{"formula": "calcite-type AlBO3", "xc": "r²SCAN", "atomic volume [Å^3/atom]": 8, "measured": "volume = 7.91 Å³/atom (diffraction)"}